Calculated properties

Within r²SCAN, Pb8S7Se in P2/m ((001) biaxial strain, ε = +1.5%) is found to have a volume of 27.4 Å³ per atom. Within PBE, Sn2PbSrO6 in I-42m (ε_[001] = -1%, uniaxial) is found to have a volume of 13.8 Å³ per atom. Within RPBE, W2V in Fmmm is found to have a volume of 15.5 Å³ per atom. In experiments on Nb (Im-3m), the volume is 18.07 Å³/atom (diffraction). Nb was studied in r²SCAN, where its volume equals 18.0 Å³ per atom. Within MACE-MPA-0 (machine-learned potential), LuYO3 in P3m1 (ε_[0001] = +1.6%, uniaxial) is found to have a volume of 13.4 Å³ per atom. Experimentally, GaCuSe2 (I-42d) has a volume of 21.76 Å³/atom (293 K, diffraction). GaCuSe2 in Pmn21 was studied in PBEsol, where its volume equals 22.2 Å³ per atom. Within r²SCAN, Nb5Ta3P8 in P3m1 is found to have a volume of 15.9 Å³ per atom. K3Cu3As2 in R-3m was studied in PBE, where its volume equals 25.4 Å³ per atom. HfVO4 in Pc was studied in PET-OMat-S (machine-learned potential), where its volume equals 10.9 Å³ per atom. Experimentally, Pd2Si (P-62m) has a volume of 13.94 Å³/atom (diffraction). Within r²SCAN, Pd2Si in P63/mmc is found to have a volume of 14.2 Å³ per atom. In experiments on InSb (F-43m), the volume is 33.98 Å³/atom (diffraction). wurtzite InSb was studied in PBEsol, where its volume equals 34.2 Å³ per atom. Within PBEsol, NiPtK4H4 in P4/mmm (ε_[110] = -2%, uniaxial) is found to have a volume of 19.1 Å³ per atom. Sn2PbBaO6 in Amm2 ((001) biaxial strain, ε = -0.5%) was studied in PBEsol, where its volume equals 13.8 Å³ per atom. Ru4NbTa3 in Pmmm was studied in PBEsol, where its volume equals 15.5 Å³ per atom. Within revTPSS, SnHfSe4 in Pmn21 (external pressure of 20 GPa) is found to have a volume of 20.5 Å³ per atom. AlGa2As3 in P3m1 was studied in PBEsol, where its volume equals 22.8 Å³ per atom. Rb3CsCl2Br2 in I4/mmm was studied in SevenNet-0 (machine-learned potential), where its volume equals 42.0 Å³ per atom. When NbYO4 (C2/c) at ambient pressure is measured, the volume is 12.36 Å³/atom (diffraction). Within revPBE, NbYO4 in P-4m2 (external pressure of 1.5 GPa) is found to have a volume of 12.0 Å³ per atom. TaScO4 in Cmc21 (ε_[010] = +3%, uniaxial) was studied in PBEsol, where its volume equals 12.7 Å³ per atom. As measured, IrLaSi3 (I4mm) has a volume of 17.99 Å³/atom (diffraction). Within PET-MAD-S 1.6 (machine-learned potential), IrLaSi3 in I4mm is found to have a volume of 18.1 Å³ per atom. CuNiCo in I4mm ((100) biaxial strain, ε = -2%) was studied in EAM (force field), where its volume equals 11.0 Å³ per atom. SnGe in R-3m was studied in GFN1-xTB (tight binding), where its volume equals 28.6 Å³ per atom. SnSi4C5 in I-4m2 ((100) biaxial strain, ε = +1.5%) was studied in GFN1-xTB (tight binding), where its volume equals 11.9 Å³ per atom. Within Stillinger-Weber (force field), Zn2SeTe in R3m is found to have a volume of 25.6 Å³ per atom.